Within vdW-DF-C09, VMoSi4 in C2/m, no. 12 is found to have a density of electronic states g(E) within roughly 0.2 eV on either side of the Fermi level of 0.351 states/eV per atom.

CdZn2SeTeS in Cm, no. 8 was studied in HSE06 hybrid DFT, where its lowest optical-branch frequency at the BZ center (negative for an imaginary mode) equals 33.54 1/cm.

Within HSE06 hybrid DFT, Ti4Ru3Al in P4/mmm, no. 123 is found to have a density of electronic states g(E) within roughly 0.2 eV on either side of the Fermi level of 0.439 states/eV per atom.

Within DFT (PBEsol), BeZnSi2Sb2P2 in C2 is found to have a polycrystalline longitudinal elastic wave velocity vl of 5.618 km/s, a polycrystalline transverse sound velocity of 3.267 km/s and an elastic Debye temperature θD of 389.4 K.

Within r2SCAN meta-GGA, Sn4SSe3 in Pmmm is found to have a lowest optical-branch frequency at the BZ center (negative for an imaginary mode) of -112.4 1/cm.

Within DFT (PBEsol), Ag2ZnPbTe4 in I-42m, no. 121 (remark: without LO-TO splitting) is found to have a top zone-centre optical mode of 182 1/cm.

KY2F7 in Cmmm, no. 65 was studied in r2SCAN meta-GGA, where its calculated smallest direct gap equals 7.363 eV.

Within AM05, PdAl4Si in P4/mmm, no. 123 is found to have a volume per atom of 17.3 Å³ per atom.

Within HSE06 hybrid DFT, RhNiCuIn in F-43m, no. 216 (remark: without LO-TO splitting) is found to have a top zone-centre optical mode of 219 1/cm.

TaAu2 in I4/mmm, no. 139 was studied in optB88-vdW, where its volume per atom equals 17.6 Å³ per atom.

Within DFT-LDA, ordered In0.5Ga0.5Sb0.75As0.25 in P3m1, no. 156 ((0001) plane strained biaxially by -3%) is found to have a volume per atom of 28.0 Å³ per atom.

Within r2SCAN meta-GGA, ordered CsMg0.5Cd0.5As in P-4m2, no. 115 is found to have a volumetric mass density of 4.854 g cm⁻³, a ⟨dNN⟩ of 3.063 Å, an a of 4.643 Å, a unit cell dimension c of 8.767 Å and an average of the 13 shortest interatomic distances from the Cs site of 3.914 Å.

Within r2SCAN meta-GGA, Ti2PdSb3 in P-4m2, no. 115 (using the Hf2PdSb3 cell parameters) is found to have a density of electronic states g(E) within roughly 0.2 eV on either side of the Fermi level of 0.655 states/eV per atom.

Sb4Se3 in R-3m, no. 166 ([1-100] axis strained uniaxially by -1%) was studied in r²SCAN+D3(BJ), where its volume per atom equals 28.3 Å³ per atom.

AgNiP in P4/nmm, no. 129 was studied in DFT (PBEsol), where its density of electronic states g(E) within roughly 0.2 eV on either side of the Fermi level equals 0.690 states/eV per atom, its isotropically averaged Drude plasma energy equals 5.535 eV, its Drude ħω_p (ab-plane component) equals 5.871 eV, its ωp ∥ c equals 4.793 eV, its ρ0λ averaged over transport directions equals 8.092 10⁻¹⁶ Ω m² and its in-plane ρλ product equals 7.296 10⁻¹⁶ Ω m².

Within r²SCAN+D3(BJ)-ATM, orthorhombic KNbO3 (remark: without LO-TO splitting) is found to have a top zone-centre optical mode of 598 1/cm. In the lab, KNbO3 (Amm2) shows a highest zone-centre phonon of 600 cm⁻¹ (orthorhombic perovskite, ceramic, 300 K, Raman).

Within HSE06 hybrid DFT, chalcopyrite MgSiP2 in I-42d (-1% uniaxial strain along [110]) is found to have a calculated smallest direct gap of 2.044 eV. In the lab, unstrained MgSiP2 (chalcopyrite, I-42d) shows a band gap of 2.34 eV (UV-vis-NIR transmittance).

ZrTiPd in I4mm, no. 107 was studied in PET-OMat-S (machine-learned potential) (remark: without LO-TO splitting), where its top zone-centre optical mode equals 249 1/cm.

KIBr2 in R-3m, no. 166 was studied in SevenNet-l3i5 (machine-learned potential), where its volume per atom equals 49.3 Å³ per atom.

PbLaZnNbO6 in R3, no. 146 was studied in DFT (PBEsol) (remark: without LO-TO splitting), where its top zone-centre optical mode equals 744 1/cm.

In in Cmcm, no. 63 was studied in r2SCAN meta-GGA, where its volumetric mass density equals 7.177 g cm⁻³, its ⟨dNN⟩ equals 3.268 Å, its a equals 3.478 Å, its cell length b equals 5.534 Å, its unit cell dimension c equals 5.520 Å and its minimum distance from In to any other atom equals 3.268 Å. Measurements on In (face-centred tetragonal, I4/mmm) find a density of 7.3 g/cm³ (293.2 K).

CaHfSi2O7 in C2, no. 5 was studied in TASK, where its electron band mass equals 2.37 mₑ.

Within rMS-RPBEl, HfZn3 in P63/mmc, no. 194 (remark: doubtful: it includes the strain energy of another functional's geometry) is found to have a ΔHf of -0.21 eV atom⁻¹.

Within DFT (PBEsol), OsAs4 in C2221, no. 20 is found to have a polycrystalline transverse sound velocity of 3.010 km/s and an elastic Debye temperature θD of 373.6 K.